DFT results

PBEsol gives Pt2NCl (space group P-4m2, no. 115) (+0.8% (001) biaxial strain) (remark: without LO-TO splitting) an ω_max(Γ) of 735 cm-1.
r2SCAN gives B8 BaO (remark: without LO-TO splitting) an ω_max(Γ) of 432 cm-1. As measured, BaO (Fm-3m) has a highest zone-centre phonon of 146 cm⁻¹ (infrared TO mode).